{"formula": "VO", "sg": "#156", "xc": "r2SCAN+U+rVV10", "density [g/cm³]": 5.47, "energy above competing phases [meV/atom]": 105, "experimental value": "VO (Fm-3m): density 5.55 g/cm³ (298 K)"}
{"formula": "Mg₉Bi₁₀", "sg": "#160", "xc": "r2SCAN+rVV10", "volume [Å³ per atom]": 29.7}
{"formula": "4H-SiC", "xc": "PBE", "formation energy [eV per atom]": -0.20, "experimental value": "formation enthalpy -0.345 eV/atom (4H)"}
{"formula": "MgCl₂·2H₂O", "sg": "#12", "xc": "rev-vdW-DF2", "volume [Å³ per atom]": 12.5, "experimental value": "volume 12.65 Å³/atom (298 K, diffraction)"}
{"formula": "Sr₂BN₂(N₃)", "sg": "#187", "xc": "r2SCAN", "volume [Å³ per atom]": 18.1}
{"formula": "LaCrSbO₆", "sg": "#15", "xc": "r2SCAN+U", "calculated least direct gap [eV]": 1.19}
{"formula": "Tl₂Hg₃S₄", "sg": "#15", "xc": "HSE06+D3", "calculated band gap [eV]": 2.20, "experimental value": "optical gap 2.05 eV (at an unstated temperature)"}
{"formula": "Ba₂MnAs₂", "sg": "#72", "xc": "PBE", "formation energy [eV per atom]": -0.89}
{"formula": "LiMn2AsO6", "sg": "R3", "xc": "r2SCAN+U", "largest atomic moment [μB]": 4.03, "magnetisation [T]": 0.99, "lead of parallel spins over the best other order [meV per magnetic atom]": 7}
{"formula": "AgMn₂FeSe₄", "sg": "#31", "xc": "r2SCAN", "volume [Å³ per atom]": 24.5}
{"formula": "LaAuGe", "sg": "#187", "case": "spin polarization neglected", "xc": "r2SCAN", "bulk modulus [GPa]": 87}
{"formula": "Na₂NiO₂", "sg": "#71", "case": "spin polarization neglected", "xc": "r2SCAN", "bulk modulus [GPa]": 83}
{"formula": "rutile CoF₂", "case": "transition: Néel", "xc": "r2SCAN+U fit to orders, Monte Carlo", "Néel temperature by the fit to orders [K]": 28, "experimental value": "Néel temperature 38 K (rutile, approximate)"}
{"formula": "CsCl-type LiHg", "xc": "PBE", "formation energy [eV per atom]": -0.39, "experimental value": "formation enthalpy -20.8 kcal/mol"}
{"formula": "Hf₃O₄S₂", "sg": "#164", "xc": "r2SCAN+rVV10", "calculated band gap [eV]": 1.43}
{"formula": "Na₃La₃SnGe₂", "sg": "#189", "xc": "r2SCAN", "density [g/cm³]": 4.96, "cohesive energy [eV/atom]": 3.48, "states at Fermi level [per eV per atom]": 0.13}
{"formula": "TlTmTe₂", "sg": "#194", "xc": "r2SCAN+rVV10", "density [g/cm³]": 7.74, "experimental value": "TlTmTe2 (α-NaFeO2 type, R-3m): density 7.58 g/cm³ (X-ray density)"}
{"formula": "CsK2As7", "sg": "P-1", "xc": "r2SCAN+rVV10", "density [g/cm³]": 3.42, "energy above competing phases [meV/atom]": 12, "cohesive energy [eV/atom]": 2.84}
{"formula": "Pb₂CoVO₅", "sg": "#62", "case": "j: 0.3, double counting: following, kelvin: 600", "xc": "PBEsol+DMFT at 600 K with J = 0.3 eV, paramagnetic", "paramagnet's gap by DMFT [eV]": 0.0, "paramagnet's largest lasting local moment along one axis by DMFT [μB]": 2.8, "largest instantaneous local moment along one axis by DMFT [μB]": 2.85}
{"formula": "BeAlB", "sg": "P-3m1", "xc": "r2SCAN", "volume [Å³ per atom]": 10.2}
{"formula": "InOF", "sg": "#70", "xc": "DD-r2SCANH with spin-orbit coupling", "calculated band gap [eV]": 4.55}
{"formula": "HfMoO₄(TeO₃)", "sg": "#147", "xc": "r2SCAN+D4", "volume [Å³ per atom]": 16.7}
{"formula": "AlSbTe", "sg": "Cmc21", "xc": "r2SCANh", "net magnetic moment [μB per atom]": 0.00}
{"formula": "SrSb₂", "sg": "#11", "xc": "r2SCAN", "volume [Å³ per atom]": 32.5}